Crystal & Space group & Case & Functional & Remark & Result \\
\hline
tetragonal MgBa$_{2}$Ge$_{2}$O$_{7}$ & P$\bar{4}$2$_{1}$m & - & derived from a search for surface states (r²SCAN) & may differ on a face or cut of like energy & semi-local surface gap normalised to the bulk value, E$_{g}$,surf/E$_{g}$,bulk 85 % \\
Li2MgO2 & P42/nmc & - & HSE06 & - & formation energy per atom -2.17 eV/atom \\
rhombohedral MoSi$_{2}$N$_{4}$ & R3m & - & the study of doping limits (r²SCAN+rVV10, against HSE06's band edges) & - & n-type pinning energy below the CBM -0.89 eV; p-type doping limit relative to the valence band maximum -1.68 eV; larger of the n-type and p-type doping limits -0.89 eV \\
ZrNb7In20 & Cmcm & - & r2SCAN & - & mean atomic volume 21.9 Å³ per atom \\
tetragonal Pt$_{5}$BaSi & P4/mmm & - & r2SCAN & - & G-modulus 35 GPa; elastic modulus 98 GPa \\
orthorhombic In$_{4}$TiZr$_{3}$Si$_{6}$Te$_{2}$ & Amm2 & - & r2SCAN & - & G-modulus 36 GPa; elastic modulus 88 GPa \\
Sr2MgSe2F2 & I4/mmm & (110) surface & r2SCAN & - & valence band maximum below the vacuum level 5.03 eV \\
monoclinic TlKCS$_{3}$ & Cc & - & r²SCAN+rVV10 & - & total magnetic moment per atom 0.00 μB per atom \\
ZrCrGe & Pnma & - & r2SCAN & - & formation energy per atom -0.58 eV/atom \\
chalcopyrite-type BeSiP$_{2}$ & - & - & DD-RSH-CAM & - & computed band gap E$_{g}$ 1.93 eV \\
monoclinic MoNb$_{3}$N$_{5}$ & Cm & - & r2SCAN & - & mean atomic volume 11.1 Å³ per atom \\
TlGeCl3 & P212121 & - & a search for surface states (r²SCAN+rVV10) & may differ on a face or cut of like energy & computed in-gap extent of unoccupied surface states below the bulk CBM 0.00 eV; computed in-gap extent of occupied surface states above the bulk VBM 0.00 eV; computed part of the energy gap E$_{g}$ taken up by surface states 0.00 eV \\
trigonal SnCa$_{2}$Te$_{3}$ (01$\bar{1}$3) surface & P$\bar{3}$m1 & - & r²SCAN+rVV10 & - & surface energy γ 0.45 J m⁻² \\
monoclinic CuKCsPO$_{4}$ & P2$_{1}$/c & - & r2SCAN & - & ρ$_{calc}$ 3.82 g/cm^3; cohesive energy 4.55 eV/atom \\
cubic Ag$_{6}$Ni$_{16}$As$_{7}$ & Fm$\bar{3}$m & - & r2SCAN & - & total magnetic moment per atom 0.00 μB per atom \\
orthorhombic Zn$_{2}$PbO$_{4}$ & Cmmm & - & r2SCAN & - & formation energy per atom -1.32 eV/atom \\
monoclinic HfAl$_{39}$N$_{40}$ & Cm & - & r2SCAN & - & G-modulus 127 GPa; elastic modulus 316 GPa \\
chalcopyrite BeGeP$_{2}$ (116) surface & - & - & r2SCAN & - & surface energy γ 1.23 J m⁻² \\
rhombohedral Zn$_{2}$Hf$_{3}$C$_{2}$ & R$\bar{3}$m & - & r2SCAN & - & incompressibility 133 GPa \\
orthorhombic NiAsSe (110) surface & Pmn2$_{1}$ & no spin & r²SCAN+rVV10 & - & surface energy γ 0.71 J m⁻² \\
cubic HeAl$_{16}$ & Im$\bar{3}$m & - & r2SCAN & - & ρ$_{calc}$ 2.70 g/cm^3; cohesive energy 3.16 eV/atom; N(E$_{F}$) 0.371 per eV per atom \\
orthorhombic Zn$_{2}$Ir$_{2}$B (100) surface & Immm & - & r2SCAN & - & surface energy γ 1.16 J m⁻² \\
triclinic Mo$_{12}$Lu$_{7}$GdO$_{48}$ & P1 & - & r2SCAN & - & formation energy per atom -2.70 eV/atom \\
cubic Y2O3 & Ia-3 & - & an estimate of Ce³⁺'s light (r²SCAN+U ΔSCF and a learned potential's force constants, scaled to measurement) & - & estimated E$_{em}$ (Ce³⁺, 5d→4f) 2.00 eV \\
orthorhombic Ti$_{2}$ZrN (021) surface & Cmmm & - & r2SCAN & - & surface energy γ 2.26 J m⁻² \\
RbGa3F8 & P4/nmm & - & G0W0 from r²SCAN & - & computed E$_{g}$,dir − E$_{g}$ (G0W0, no excitonic effects) 0.07 eV \\
monoclinic Ti$_{6}$BiPb$_{17}$O$_{36}$ & Cm & - & r²SCAN+rVV10, without spin-orbit coupling, averaged at 300 K, over all directions & - & direction-averaged hole mass 10.73 mₑ \\
monoclinic PZT 75/25 (Pb$_{4}$Zr$_{3}$TiO$_{12}$) & Pm & - & r²SCAN+rVV10 & - & ρ$_{calc}$ 7.94 g/cm^3; energy above the convex hull of competing phases 27 meV per atom; cohesive energy 6.19 eV/atom \\
triclinic Ga$_{2}$InS$_{4}$ (112) surface & P1 & - & r²SCAN+rVV10 & - & surface energy γ 0.52 J m⁻² \\
triclinic hafnium germanate (HfGeO$_{4}$) & P1 & - & derived from HSE06, and from the study of self-trapping (r²SCAN, with the carrier's self-interaction removed), with any spin-orbit correction & - & computed electron polaron level relative to the valence band maximum, with any spin-orbit correction to E$_{g}$ 2.50 eV \\
rhombohedral ZnLiCl$_{3}$ & R$\bar{3}$ & - & r²SCAN+U, scaled to measurement & - & Mn²⁺ luminescence energy from r2SCAN+U 1.96 eV \\
orthorhombic W$_{2}$RbO$_{6}$ & Cmmm & - & r2SCAN & - & computed band gap E$_{g}$ 0.00 eV \\